First-principles data

Within WC, RbYO₂ (space group R3̄m) is found to have a volume of 17 Å³/atom. Within SevenNet-l3i5 (machine-learned potential), Gd₃RbK₂S₆ (space group C2/m) is found to have a volume of 27 Å³/atom. SrPtP₂ (space group P2/m) was studied in HISS, where its volume equals 22 Å³/atom. Ti4AlAsN2 (space group P-6m2) was studied in r²SCAN, where its volume equals 13 Å³/atom. NaBeP (space group P6₃/mmc) was studied in LDA, where its volume equals 16 Å³/atom. ordered Ta₀.₅Nb₀.₅MoP₂ (space group Pmm2) was studied in LDA, where its volume equals 15 Å³/atom. Within PET-MAD-S 1.6 (machine-learned potential), Ruddlesden-Popper Ba₂ZrO₄ (space group I4/mmm) is found to have a volume of 17 Å³/atom. Experiment gives Ba2ZrO4 (I4/mmm) a volume of 17.16 Å³/atom (diffraction). Within r2SCAN+SOC, TiGaSi (space group Cmcm) (+2.4% biaxial strain in the (001) plane) is found to have a volume of 15 Å³/atom. Within r²SCAN, Sc6TaNbO2 (space group Fm-3m) is found to have a volume of 17 Å³/atom. Ba₃SnS₄ (space group Pmm2) (at 2 GPa) was studied in HSE06, where its volume equals 30 Å³/atom. Within r²SCAN, Ag₄Al (space group Immm) (at 5 GPa) is found to have a volume of 16 Å³/atom. PbTe (space group P6₃/mmc) was studied in WC, where its volume equals 41 Å³/atom. When PbTe (Fm-3m) is measured, the volume is 33.90 Å³/atom (diffraction). Ca₂Rh₃Mg (space group R3̄m) was studied in r²SCAN, where its volume equals 19 Å³/atom. Ba₂AgAu₄Sb₃ (space group P4̄m2) was studied in PBEsol, where its volume equals 25 Å³/atom. Within rev-vdW-DF2, ordered Mg₁.₅Zn₀.₅SiO₄ (space group P3̄m1) is found to have a volume of 11 Å³/atom. Within HISS, ordered ZnGa₀.₅Al₀.₅ (space group C2/m) (at 4 GPa) is found to have a volume of 15 Å³/atom. Within BEEF-vdW, WTaTiC₃ (space group P6̄) is found to have a volume of 11 Å³/atom. Within r2SCAN+D3(BJ)-ATM, MgCdInBi (space group Pmmm) is found to have a volume of 25 Å³/atom. Within mBEEF, CdY2Ag (space group P4/mmm) (-2.4% biaxial strain in the (001) plane) is found to have a volume of 25 Å³/atom. Within vdW-DF2, MgYScPt₂ (space group F222) is found to have a volume of 22 Å³/atom. NbTa₂ (space group Fd3̄m) was studied in r²SCAN, where its volume equals 19 Å³/atom. Within HSE06, WRuNi2 (space group P4/mmm) is found to have a volume of 12 Å³/atom. Cu2FeGeSe4 (space group I-42m) was studied in PBEsol, where its volume equals 21 Å³/atom. Within PET-OMat-S (machine-learned potential), Zn₃MoO₆ (space group R3̄) is found to have a volume of 11 Å³/atom.